Measurements on CuAlSe2 (I-42d) find a band gap of 2.67 eV (295 K). Measurements on CuAlSe2 (chalcopyrite, I-42d) find a density of 4.7 g/cm³. According to HSE06, CuAu-ordered CuAlSe2 has a calculated E_g^dir of 1.90 eV, a mass per unit volume of 4.72 g/cm^3 and a signed distance to the hull of all other phases (positive above) of 15 meV per atom. According to r2SCAN, NbCuBe (space group Imma) has a V/N of 12.6 Å^3/atom. According to r2SCAN+rVV10, ReIrB4 (space group Pmm2) has a formation enthalpy of -0.25 eV/atom. At the r2SCAN+rVV10 level, In2 Na1 Se4 Tl1 (space group I422) shows a total (electronic + ionic) dielectric constant of 23.9. At the at 0 K, the Pockels tensor level, O9 Ti3 Y2 (space group P-3c1) shows a largest linear electro-optic coefficient at constant strain of 0.00 pm/V, a maximum clamped n³r/ε (ε along the applied field) of 0.00 pm/V and a clamped Pockels figure of merit n³r maximised over direction of 0.0 pm/V. Measurements on KAlSi2O6 (I41/a) find a refractive index of 1.508 (at 589 nm). Measurements on KAlSi2O6 (leucite, I41/a) find a size of the birefringence of 0.001 (at 589 nm, approximate). According to r2SCAN, of the electrons alone, at long wavelengths, KAlSi2O6 (space group P1) has an optical index n of 1.492 and an optical anisotropy Δn of 0.009. At the r2SCAN level, Ca2 Pd1 Pt2 (space group Immm) shows a formation enthalpy of -0.91 eV/atom. According to PBE, Al4 Lu1 Pd4 (space group P4/mmm) has a V/N of 16.8 Å^3/atom. At the r2SCAN level, SrS3 (space group Pmmn) shows a mass per unit volume of 2.98 g/cm^3. At the HSE06 level, BaHgAsH (space group P3m1) shows a formation enthalpy of -0.64 eV/atom. According to r2SCAN, ZnMoO4·H2O (space group P-1) has a magnetic moment per atom of 0.00 Bohr magnetons per atom. At the r2SCAN+rVV10 level, B2 Bi2 O8 Zr1 (space group R-3m) shows a V/N of 10.6 Å^3/atom. According to PBEsol, C5 Ho1 Ta4 (space group I4/m) has an isochoric thermal pressure coefficient γ_V at 300 K calculated with PBEsol of 5.39 MPa/K and an absolute value of the mean linear thermal expansion coefficient at 300 K (PBEsol) of 6.2 ppm/°C. At the r2SCAN level, D022-TiGa3 shows a mass per unit volume of 6.89 g/cm^3, a signed distance to the hull of all other phases (positive above) of -38 meV per atom and a DOS at the Fermi level of 0.33 per eV per atom. According to PET-MAD, harmonic (on a structure that the potential relaxed and DFT didn't), H3 Pd1 (space group Pm-3m) has a minimum optical mode frequency at Γ from a machine-learning force field (MLFF, imaginary modes negative) of -225 cm^-1, a maximum phonon frequency at Γ from a machine-learned interatomic potential (no NAC) of 1525 cm^-1, a minimum phonon frequency over cell-doubling q-points with a machine-learned interatomic potential (negative values denote imaginary frequencies) of -428 cm^-1, a largest imaginary phonon frequency from a machine-learning potential (given as negative, 0 if none) of -428 cm^-1 and a MLIP maximum phonon frequency of 1895 cm^-1. As measured, TiO2 (P42/mnm) has a volume of 10.39 Å³/atom (diffraction). According to r2SCAN, rutile (TiO2) has a V/N of 10.4 Å^3/atom.